{"formula": "HfN (hafnium mononitride)", "sg": "No. 194", "expt.": "HfN (Fm-3m): Poisson's ratio 0.28 (sound velocity); HfN (rock salt, Fm-3m): shear modulus 174 GPa, Young's modulus 498 GPa (orientation average from single-crystal elastic constants)", "xc": "PBEsol", "electronic DOS in a window of about ±0.2 eV centered on the Fermi energy [states/eV per atom]": 0.261, "Hill shear modulus [GPa]": 178.1, "Hill-averaged Young's modulus [GPa]": 440.7, "energy relative to the rock-salt phase [meV per atom]": 23.35, "ν_H": 0.237, "polycrystalline longitudinal sound velocity [km/s]": 6.078}
{"formula": "LiMgPdSn", "sg": "No. 216", "expt.": "a = 6.412 Å (powder X-ray diffraction)", "xc": "PBEsol", "lattice parameter a [angstrom]": 6.426, "crystallographic density D_x [g/cm^3]": 6.416, "mean NN distance [angstrom]": 2.783}
{"formula": "Hf₃C₂", "sg": "No. 194", "xc": "r2SCAN", "electronic DOS in a window of about ±0.2 eV centered on the Fermi energy [states/eV per atom]": 0.238}
{"formula": "MoReS₂Se₂", "sg": "No. 156", "xc": "rev-vdW-DF2", "remark": "doubtful: it includes the strain energy of another functional's geometry", "formation energy per atom [eV per atom]": -0.54}
{"formula": "La2PbS4", "sg": "I-42d", "case": "-2.4% biaxial strain in the (110) plane, other dimensions held", "xc": "PBE0@PBE", "computed band gap [eV]": 3.85}
{"formula": "Hf2WC3", "sg": "I4/mmm", "xc": "PET-OMat-S (machine-learned potential)", "wavenumber of the lowest-lying optical phonon at the Brillouin zone centre (negative if imaginary) [1/cm]": 104.2}
{"formula": "KGaF₄ (potassium tetrafluorogallate)", "sg": "No. 119", "xc": "HSE06@PBE", "computed direct band gap [eV]": 7.508}
{"formula": "Ba₂ZrTiO₆", "sg": "No. 123", "case": "uniaxial [110] strain of +2%", "xc": "PET-MAD-S 1.6 (machine-learned potential)", "V/N [Å³/atom]": 14.0}